With DFT (r2SCAN), we obtain for Re₂Mn₃O₁₂ in R3̄ a volume of 10.4 Å³/atom.

Calculations on Cs2RbHgF5 in Amm2 with DFT (r2SCAN) yield a volume of 23.1 Å³/atom.

With hybrid DFT (HSE06), we obtain for PtFe₂CaO₆ in C2/c a volume of 12.3 Å³/atom.

As measured, PbF2 (Fm-3m) has a volume of 17.46 Å³/atom (diffraction). Calculations on lead fluoride (PbF₂) in Fm3̄m with r2SCAN+rVV10 yield a volume of 17.1 Å³/atom.

Calculations on HfZnAc₂O₆ in I4/m with DFT (r2SCAN) yield a volume of 13.7 Å³/atom.

Experiment gives Li2AgIn (F-43m) a volume of 17.74 Å³/atom (diffraction). With DFT (r2SCAN), we obtain for Li2AgIn in F-43m a volume of 17.5 Å³/atom.

Calculations on BeRu₂Si in Fm3̄m with DFT-PBE yield a volume of 11.7 Å³/atom.

With r2SCAN+U, we obtain for Al₂Mn₃Ge₃O₁₂ in Ia3̄d a volume of 10.5 Å³/atom.

As measured, Fe4Sr4O11 (Cmmm) has a volume of 12.17 Å³/atom (diffraction). With r2SCAN+U, we obtain for Fe₄Sr₄O₁₁ in C2/m a volume of 12.3 Å³/atom.

With r2SCAN+U, we obtain for Mn₃RbO₆ in C2/m a volume of 14.9 Å³/atom.

As measured, FeN (F-43m) has a volume of 9.99 Å³/atom (diffraction). Calculations on FeN in F-43m with DFT (r2SCAN) yield a volume of 10.9 Å³/atom.

Calculations on ScAgTl₂F₆ in P4̄m2 with DFT (r2SCAN) yield a volume of 18.1 Å³/atom.

With r2SCAN+rVV10, we obtain for CrKSe₂ in R3̄m a volume of 23.1 Å³/atom.

Calculations on BaFe₂P₂O₈ in C2 with DFT (r2SCAN) yield a volume of 14.4 Å³/atom.

Calculations on rhenium tetrachloride (ReCl₄) in Cmce with r2SCAN+rVV10 yield a volume of 22.8 Å³/atom.

With DFT (r2SCAN), we obtain for Al₂Ni₅Y₁₂ in Imm2 a volume of 24.7 Å³/atom.

With r2SCAN+rVV10, we obtain for MnCa₃O₄ in Cmc2₁ a volume of 13.4 Å³/atom.

With r2SCAN+U, we obtain for Fe₆Li₇O₁₃ in R3̄ a volume of 8.9 Å³/atom.

Experimentally, LuPb2 (I4/mmm) has a volume of 30.03 Å³/atom (diffraction). With DFT (r2SCAN), we obtain for LuPb2 in Cmcm (no spin) a volume of 27.4 Å³/atom.

Calculations on LaB3C3 in Pm-3n with DFT (r2SCAN) yield a volume of 8.5 Å³/atom.

In experiments on LiGaSe2 (Pna21), the volume is 22.98 Å³/atom (diffraction). Calculations on orthorhombic lithium gallium selenide with DFT (r2SCAN) yield a volume of 23.4 Å³/atom.

Calculations on rhodium oxyhydroxide (RhO(OH)) in P2₁2₁2₁ (no spin) with r2SCAN+rVV10 yield a volume of 8.1 Å³/atom.

With r2SCAN+rVV10, we obtain for AgCs₂Br₄ in I4/mmm a volume of 36.2 Å³/atom.

With DFT (r2SCAN), we obtain for Bi₄IrK in I4/mcm a volume of 31.9 Å³/atom.

Measurements on Mo3P (I-42m) find a volume of 14.46 Å³/atom (173 K, diffraction). Calculations on trimolybdenum phosphide (Mo₃P) in I4̄2m with DFT (r2SCAN) yield a volume of 14.4 Å³/atom.

With DFT (r2SCAN), we obtain for MoBaN₂ in P4/nmm a volume of 16.6 Å³/atom.

Measurements on Li7O2Br3 (I4/mmm) find a volume of 14.66 Å³/atom (diffraction). Calculations on layered antiperovskite Li₇O₂Br₃ with r2SCAN0 yield a volume of 13.7 Å³/atom.

Experiment gives Tl2Te3 (Cc) a volume of 32.91 Å³/atom (diffraction). Calculations on dithallium tritelluride (Tl₂Te₃) in C2/c with HSEsol yield a volume of 32.4 Å³/atom.

Calculations on Pt₅CaSb in R3̄m with DFT (r2SCAN) yield a volume of 18.3 Å³/atom.

With DFT (r2SCAN), we obtain for CaIrZn4 in Cmcm (no spin) a volume of 18.0 Å³/atom.

With r2SCAN+rVV10, we obtain for TlAlAs2O6 in P21 a volume of 18.4 Å³/atom.

Calculations on PBr₆Cl₁₁ in R3 with r2SCAN+D3 yield a volume of 29.1 Å³/atom.